Simulation summary

Crystal, Symmetry, Case, Theory, Remark, Result, experiment
In3Al2N5, Imm2, "neutral In interstitial, 30-atom cell", r2SCAN, -, calculated widest gap near the Fermi level 0.602 eV; calculated gap between filled and empty levels 0.000 eV, "Al0.40In0.60N (alloy, P63mc): optical gap = 2.3 eV (film, 298 K, apparent gap, high residual carrier concentration, optical transmittance)"
SnBe2GeP4, I-4, "substitutional silicon on the germanium site (Si_Ge), sublattice concentration 1/4", DD-r²SCANH, -, calculated widest gap near the Fermi level 1.674 eV; calculated gap between filled and empty levels 1.674 eV, -
Zn2Cd3S2Te3, Cm, -, r2SCAN, -, calculated widest gap near the Fermi level 0.368 eV; calculated gap between filled and empty levels 0.368 eV, -
orthorhombic InS, Pnnm, "Bi substituting for In, 25% Bi", HSE06, doubtful: it relaxed to a cell whose proportions differ from the given one's by over 8%, calculated widest gap near the Fermi level 1.455 eV; calculated gap between filled and empty levels 1.455 eV, "undoped InS (β, orthorhombic, Pnnm): band gap = 2.07 eV (indirect)"
2H-CuScO2, P6_3/mmc, "substitutional selenium on the oxygen site (Se_O), sublattice concentration 1/16", PBEsol, -, calculated widest gap near the Fermi level 1.726 eV; calculated gap between filled and empty levels 1.726 eV, undoped CuScO2 (phase not stated): optical gap = 3.3 eV
monoclinic AlNbO4, C2/m, "P substituting for O (site 1 of 4), 1 in 32", PBEsol, doubtful, calculated widest gap near the Fermi level 0.972 eV, -
Ta2LiNaS4, P-3m1, "neutral lithium-on-sodium antisite defect (Li_Na), periodic cell with 72 atoms", LDA, -, calculated widest gap near the Fermi level 0.582 eV; calculated gap between filled and empty levels 0.582 eV, -
V2CdBr6, -, "neutral Br vacancy (next to 3 V) in a sheet, 27-atom cell", HSE06, not the ground state, calculated widest gap near the Fermi level 1.784 eV; calculated gap between filled and empty levels 1.784 eV; net spin moment of the cell 19 μB; largest spin moment on one atom 2.805 μB, -
AgInSTe, I212121, -, WC, -, calculated widest gap near the Fermi level 0.261 eV; calculated gap between filled and empty levels 0.261 eV, -
Al4As3Sb, I212121, "neutral Al vacancy (next to 2 As and 2 Sb), 32-atom cell", r²SCAN+D4, -, calculated widest gap near the Fermi level 0.881 eV; calculated gap between filled and empty levels 0.000 eV, -
AlSb, F-43m, "Hg substituting for Al, 1 in 27", LDA, -, calculated widest gap near the Fermi level 1.109 eV; calculated gap between filled and empty levels 0.000 eV, undoped AlSb (F-43m): band gap = 1.65 eV (300 K)
monoclinic Ag2CO3, -, "substitutional iron on the silver site (Fe_Ag), sublattice concentration 1/12", HSE06, "doubtful: the moment doesn't fit the electron count, so bands are partly filled on this k-mesh", calculated widest gap near the Fermi level 1.369 eV; calculated gap between filled and empty levels 0.000 eV; net spin moment of the cell 3.5 μB; largest spin moment on one atom 3.513 μB, "undoped Ag2CO3 (monoclinic, P21/m): band gap = 2.5 eV"
Ag2LiSbSe4, I-4, "substitutional cadmium on the silver site (Cd_Ag) (site 2 of 2), sublattice concentration 1/8", HSE06, doubtful, calculated widest gap near the Fermi level 0.836 eV; net spin moment of the cell 0.249 μB; largest spin moment on one atom 0.020 μB, -
Al5NP4, I-4, -, RS-DDH, -, calculated widest gap near the Fermi level 2.183 eV; calculated gap between filled and empty levels 2.183 eV, -
Cd5MgS2Te4, Cm, "neutral sulfur monovacancy (V_S) (next to 2 Cd and 2 Mg), periodic cell with 24 atoms", evGW0@PBEsol, -, calculated widest gap near the Fermi level 1.338 eV; calculated gap between filled and empty levels 1.338 eV, -
CuAgNa4P2, C2/m, "substitutional mercury on the copper site (Hg_Cu), sublattice concentration 1/4", PBEsol, -, calculated widest gap near the Fermi level 0.419 eV; calculated gap between filled and empty levels 0.000 eV, -
CaIrO3-type MgGeO3, -, "substitutional copper on the germanium site (Cu_Ge), sublattice concentration 1/6", HSE06, -, calculated widest gap near the Fermi level 2.281 eV; calculated gap between filled and empty levels 0.470 eV; net spin moment of the cell 1 μB; largest spin moment on one atom 0.548 μB, "undoped MgGeO3 (Pbca): optical gap = 5.68 eV (polycrystal, 295 K, diffuse reflectance)"
In2TiO5, Cmcm, "neutral O interstitial, 48-atom cell", HSE06, -, calculated widest gap near the Fermi level 4.258 eV; calculated gap between filled and empty levels 4.258 eV, -
ordered Sn0.125Ge0.125Si0.75, P3m1, "neutral germanium-on-tin antisite defect (Ge_Sn), periodic cell with 32 atoms", HSE06, -, calculated widest gap near the Fermi level 0.638 eV; calculated gap between filled and empty levels 0.638 eV, -
SnGeSi4, I-4m2, "neutral germanium-on-tin antisite defect (Ge_Sn), periodic cell with 30 atoms", DD-r²SCANH, -, calculated widest gap near the Fermi level 0.882 eV; calculated gap between filled and empty levels 0.882 eV, -
AlIn2P3, P3m1, "substitutional selenium on the phosphorus site (Se_P) (site 2 of 6), 16.7% Se substitution", TASK, -, calculated widest gap near the Fermi level 0.847 eV; calculated gap between filled and empty levels 0.000 eV, -
ferroelectric TaLiO3, R3c, "substitutional selenium on the lithium site (Se_Li), sublattice concentration 1/8", HSE06, doubtful, calculated widest gap near the Fermi level 1.781 eV, undoped TaLiO3 (R3c): band gap = 4.5 eV (UV absorption edge)
K2RbCsCl4, P2/m, "neutral cesium monovacancy (V_Cs), periodic cell with 32 atoms", DD-RSH-CAM, "doubtful: the k-mesh, or the interpolation on it, may be too coarse", calculated widest gap near the Fermi level 6.978 eV; calculated gap between filled and empty levels 1.036 eV, -
WZnO4, P2/c, "substitutional selenium on the zinc site (Se_Zn), sublattice concentration 1/4", HSE06, -, calculated widest gap near the Fermi level 2.315 eV; calculated gap between filled and empty levels 2.315 eV, -
Al4Ga3InP8, R3m, -, GW (G0W0@PBEsol), -, calculated widest gap near the Fermi level 1.559 eV; calculated gap between filled and empty levels 1.559 eV, -
SnHgAg2STe3, Cm, -, HSE03, -, calculated widest gap near the Fermi level 0.260 eV; calculated gap between filled and empty levels 0.260 eV, -
MnNa2SiSe4, P-4, "neutral manganese monovacancy (V_Mn) (site 2 of 2), periodic cell with 32 atoms", GW (G0W0@r²SCAN), -, calculated widest gap near the Fermi level 1.949 eV, -
BaTiO3, C2221, -, r2SCAN, -, calculated widest gap near the Fermi level 2.510 eV; calculated gap between filled and empty levels 2.510 eV, BaTiO3 (P4mm): band gap = 3.3 eV (n-type)
Mo3WSe5Te3, Pm, -, GW (G0W0@PBEsol), -, calculated widest gap near the Fermi level 1.107 eV; calculated gap between filled and empty levels 1.107 eV, -
WZnBa2O6, Fm-3m, -, HSE06@PBE, -, calculated widest gap near the Fermi level 4.847 eV; calculated gap between filled and empty levels 4.847 eV, -
Sr3NiPbO6, R-3c, -, r2SCAN, doubtful, calculated widest gap near the Fermi level 1.008 eV, -
Ba2GeAs2, P2_1/c, -, DD-PBE0, -, calculated widest gap near the Fermi level 0.886 eV; calculated gap between filled and empty levels 0.886 eV, -